DFT results

Task: estimate the PBEsol+DMFT result for Co₆Cu (No. 12).
Answer: calculated bandgap 0.00 eV

Q: What does MEAM (force field) give for D022 VPt₃ (-2.4% biaxial strain in the (001) plane)?
A: The cell volume per atom is 14.2 Å3/atom.
Experimentally, unstrained VPt3 (I4/mmm) has a volume of 14.36 Å³/atom (diffraction).

Task: estimate the DFT-LDA result for MnSe₂ (No. 164).
Answer: heat of formation -0.38 eV atom⁻¹
As measured, MnSe2 (Pa-3) has a formation enthalpy of -40 kcal/mol.

Q: What does PET-OMat-S (machine-learned potential) give for YRu₄Pb₆ (No. 121)?
A: The lowest Γ-point phonon frequency excluding acoustic modes (imaginary reported as negative) is 29.27 cm^-1.

Task: estimate the DFT-LDA result for URhGa₅ (No. 123) (remark: doubtful: the average over energy may be far from the value at the Fermi level itself, and can even change the other way).
Answer: electronic density of states near the Fermi level (within about 0.2 eV) 0.614 states/eV per atom

Task: estimate the MACE-MPA-0 (machine-learned potential) result for Sr₂MnNbO₆ (No. 87).
Answer: lowest Γ-point phonon frequency excluding acoustic modes (imaginary reported as negative) 21.45 cm^-1

Q: What does r²SCAN+rVV10 give for Ta₈Ge (No. 139)?
A: The cell volume per atom is 17.6 Å3/atom.

Task: estimate the r²SCAN result for InAl₅P₂As₄ (No. 156) (at 1 GPa).
Answer: calculated minimum direct band gap 1.681 eV

Task: estimate the TM result for Ti₆CuP₂ (No. 189).
Answer: calculated bandgap 0.00 eV

Task: estimate the MS1 result for Nb₂MnFeIr₂Al₂ (No. 115) (+0.75% biaxial strain in the (001) plane).
Answer: cell volume per atom 14.2 Å3/atom

Q: What does MACE-MPA-0 (machine-learned potential) give for Ag₂HgSiS₃Se (No. 8)?
A: The cell volume per atom is 24.0 Å3/atom.

Q: What does optB86b-vdW give for BaLuP2O8 (P-3m1) (+2% biaxial strain in the (0001) plane)?
A: The electronic density of states near the Fermi level (within about 0.4 eV) is 0.807 states/eV per atom.